Simulation summary

Fe8Pt6CoPd in P-1, at 10 GPa / r²SCAN / unit cell dimension a 4.445 Å / b 7.017 Å / unit-cell edge length c 7.045 Å / calculated density 14.17 g/cm³ / mean nearest-neighbour (NN) spacing 2.492 Å / shortest Pt–neighbor distance in the first coordination shell 2.491 Å
LaCuGa₃ in #107, uniaxial [110] strain of +1% / MACE-MPA-0 (machine-learned potential) / volume per atom 19.7 Å³/atom; vs expt.: unstrained LaCuGa3 (I4mm): volume = 19.17 Å³/atom (293 K, diffraction)
Mg₃Y₄Co₂ in #10, uniaxial [100] strain of +1.5% / SevenNet-0 (machine-learned potential) / volume per atom 24.1 Å³/atom
boron trichloride in #176, pressure: 8 GPa / PET-OMat-S+D3(BJ) (machine-learned potential) / volume per atom 18.1 Å³/atom
Mg3Cd3S4Se2 in P3m1 / GAM / hole effective mass mh* harmonically averaged over directions 0.534 m0
SrRu2Se6 in P-31m / r²SCAN / D(E) averaged from about 0.2 eV below to about 0.2 eV above EF 0.323 states/eV per atom / VRH shear modulus G 37.00 GPa / modulus of elasticity (Hill average) 95.67 GPa / elastic stiffness c11 141.3 GPa / elastic stiffness c12 76.74 GPa / elastic stiffness c13 50.10 GPa
VNbO₄ in #65 / LAK / net magnetic moment μ 0.33 μ_B/atom
SnZn₄Se₅ in #119 / HSE06 / volume per atom 25.6 Å³/atom
kyanite (Al₂SiO₅), uniaxial [100] strain of -1.6% / PBE0@PBE / theoretical smallest direct gap 8.695 eV; vs expt.: unstrained Al2SiO5 (kyanite, P-1): band gap = 9.4 eV (300 K, normal-incidence specular reflectance)
ordered Hf₂.₅Zr₀.₅ZnO in #38, pressure: 8 GPa / r²SCAN / D(E) averaged from about 0.2 eV below to about 0.2 eV above EF 0.548 states/eV per atom
Zn7MgSe7Te in P3m1 / PET-OMAD-S (machine-learned potential) / bulk modulus K 57 GPa
ScSb3Se4Te2 in Cm / r2SCAN+D3(BJ) / hole effective mass mh* harmonically averaged over directions 0.337 m0
Hf₅Fe₄Au in #123 / MACE-MPA-0 (machine-learned potential) / bulk modulus K 139 GPa
BaMoO4 in I41/amd / PBEsol / bulk modulus K 57 GPa; vs expt.: BaMoO4 (scheelite, I41/a): bulk modulus = 56 GPa (high-pressure synchrotron powder X-ray diffraction)
LiCu₈ in #139 / SevenNet-l3i5 (machine-learned potential) / VRH shear modulus G 41.24 GPa / modulus of elasticity (Hill average) 112.2 GPa / elastic stiffness c11 208.3 GPa / elastic stiffness c12 75.25 GPa / elastic stiffness c13 117.9 GPa / elastic stiffness c33 162.0 GPa
VPO5 in P4/nmm / LDA (remark: doubtful: it relaxed to a cell whose proportions differ from the given one's by over 8%) / formation enthalpy -2.57 eV/atom; vs expt.: VPO5 (phase not stated): formation enthalpy = -1658.5 kJ/mol (298 K)
Ba₂IrAl in #160 / LDA / volume per atom 33.9 Å³/atom
Bi₈Te₃ in #166, ε_biax = -1.5% in the (0001) plane / MACE-MPA-0 (machine-learned potential) / volume per atom 36.3 Å³/atom
Ba₂Mg₅Si₃ in #99 / r²SCAN / D(E) averaged from about 0.2 eV below to about 0.2 eV above EF 0.259 states/eV per atom
CaFe₂C₂ in #139, pressure: 4 GPa / PBEsol+DMFT / largest local d moment surviving at long times in the paramagnet 0.192 μ_B / maximum short-time (τ = 0) d-shell moment 1.680 μ_B / ratio of the quasiparticle effective mass to the band mass 1.274
Pt3Mn4 in R3, at 5 GPa / PBEsol (remark: not the ground state; doubtful: the cells may be in different spin or electronic states, so their differences needn't come from the stated change) / volume per atom 13.2 Å³/atom
CI₃F₃Si in #12, pressure: 4.5 GPa / rVV10 / volume per atom 22.4 Å³/atom
TiCoAgAl in #119 / HSE12s (remark: doubtful: it relaxed to a cell whose proportions differ from the given one's by over 8%) / D(E) averaged from about 0.2 eV below to about 0.2 eV above EF 0.612 states/eV per atom / ⟨vF⟩ 3.322 10⁵ m/s / VRH shear modulus G 31.95 GPa / modulus of elasticity (Hill average) 87.49 GPa / elastic stiffness c11 170.6 GPa / elastic stiffness c12 50.00 GPa
CsLaAs in #44 / r²SCAN / D(E) averaged from about 0.2 eV below to about 0.2 eV above EF 0.781 states/eV per atom
triclinic niobium trisulfide, ε_biax = -1.6% in the (001) plane / rev-vdW-DF2 (remark: doubtful: the gap is so narrow that the bands may be crossed or inverted) / theoretical band gap Eg 0.12 eV; vs expt.: unstrained NbS3 (P-1): band gap = 1.0 eV (photoconduction edge)
MgGa in C2/m, +1.6% uniaxial strain along [001] / r²SCAN (remark: doubtful: the cells may differ in a second way, such as a distortion that only some of them made, so their differences needn't come from the stated change) / volume per atom 18.9 Å³/atom; vs expt.: unstrained MgGa (I41/a): volume = 19.16 Å³/atom (diffraction)
Hf₃Pd in #223 / SCAN+rVV10 / theoretical band gap Eg 0.00 eV
W₃CrO₁₂ in #8 / r²SCAN / volume per atom 13.7 Å³/atom
TiCoCuIr in F-43m / r²SCAN (remark: doubtful) / volume per atom 13.2 Å³/atom
ScFeC₂ in #129 / HSE06 / D(E) averaged from about 0.2 eV below to about 0.2 eV above EF 0.290 states/eV per atom / spin polarisation near the Fermi level -44.59 % / maximum atom-resolved spin moment 2.840 μ_B
HfSi4C5 in R3m / MACE-MPA-0 (machine-learned potential) / frequency of the lowest Γ-point optical mode (negative values denote imaginary frequencies) 53.57 cm^-1
Ba₃SSe₂ in #164, ε_biax = -1% in the (112̄0) plane / r²SCAN / strain energy 1.911 meV atom⁻¹ / average of the two in-plane principal stresses (tension taken as positive) -0.799 GPa